[DFT-HSE06] Ca2NBr (calcium nitride bromide) (R-3m, No. 166): calculated direct band gap = 3.52 eV
[DFT-HSE06] PtO (platinous oxide) (P42/mmc, No. 131): calculated direct band gap = 1.03 eV
[r²SCAN+rVV10] MgIn2Se4 (magnesium indium selenide) (I-4, No. 82): calculated direct band gap = 1.86 eV
[DFT-HSE06] O13Re2Sb4 (P-1, No. 2): calculated direct band gap = 3.72 eV
[DFT-HSE06] 2H-molybdenum(IV) selenide: calculated direct band gap = 1.81 eV [expt.: smallest direct gap = 1.6 eV (2H)]
[DFT-HSE06] Cd3(BO3)2 (cadmium orthoborate) (C2/m, No. 12): calculated direct band gap = 3.35 eV
[DFT-HSE06] α-calcium tetrahydroborate (Fddd, No. 70): calculated direct band gap = 6.29 eV
[r²SCAN+rVV10] Ba2HI2N (P21/c, No. 14): calculated direct band gap = 2.44 eV
[DFT-r2SCAN] Ti2O3(OH)2·2H2O (P-1, No. 2): calculated direct band gap = 3.51 eV
[DFT-HSE06] Br2F2PbSr (P4mm, No. 99): calculated direct band gap = 4.37 eV
[DFT-HSE06] Cu2LiS4V (P-42m, No. 111): calculated direct band gap = 2.11 eV
[DFT-HSE06] Na3AlF6 (P-31c): calculated direct band gap = 9.25 eV
[DFT-HSE06] CuMgP2Sc (P3m1, No. 156): calculated direct band gap = 1.45 eV
[DFT-HSE06] CaSnSiO5 (C2/c): calculated direct band gap = 5.46 eV, density = 4.50 g cm⁻³, E_compound − E_competing phases = 3 meV atom⁻¹ [expt.: density = 4.3 g/cm³ (malayaite)]
[DFT-HSE06] triclinic MoO3·H2O: calculated direct band gap = 4.77 eV
[DFT-HSE06] TlInS2-III (P63/mmc): calculated direct band gap = 2.01 eV [expt.: TlInS2 (layered, C2/c): smallest direct gap = 2.58 eV (10 K, absorption and reflection spectroscopy)]
[DFT-r2SCAN] KO9TaW2 (C2, No. 5): calculated direct band gap = 2.90 eV
[DFT-HSE06] beta-copper monoiodide (P-3m1, No. 164): calculated direct band gap = 2.89 eV [expt.: CuI (zincblende, F-43m): band gap = 3.1 eV]
[DFT-HSE06] As3In5S3 (Pmm2, No. 25): calculated direct band gap = 0.97 eV, density = 4.69 g cm⁻³, E_compound − E_competing phases = 28 meV atom⁻¹
[HSE06+D3] NaSbO2 (sodium metaantimonite) (P21/m, No. 11): calculated direct band gap = 3.30 eV, density = 5.05 g cm⁻³, E_compound − E_competing phases = 73 meV atom⁻¹
[DFT-HSE06] NiSi3P4 (P-43m): calculated direct band gap = 1.25 eV
[DFT-r2SCAN] C2N4PbSr (R-3m, No. 166): calculated direct band gap = 2.71 eV
[DFT-HSE06] LiInGeTe4 (Pc): calculated direct band gap = 1.67 eV
[DFT-HSE06] Ca2CuP3Zn2 (P63/mmc, No. 194): calculated direct band gap = 1.30 eV